Computed values

According to HSE, the (11-20) surface of In2AlSbAs2 (P3m1) (8.7 Å film) has a computed smallest direct gap of 1.589 eV.
According to HSE06@PBE, the (100) surface of LiAg3Cl4 (C2/m) (6.4 Å film) has a computed smallest direct gap of 3.422 eV.
In experiments on BN (hexagonal (layered), P63/mmc), the smallest direct gap is 6.42 eV (film, 300 K, photocurrent excitation spectroscopy). According to HSE06@PBE, BN (boron nitride) (P6̄m2) has a computed smallest direct gap of 5.855 eV.
At the GGA-PBEsol level, a (010)-oriented surface of sodium lithium yttrium selenide (NaLiY₂Se₄) (C2/m) (slab thickness = 8.1 Å) shows a computed smallest direct gap of 1.978 eV.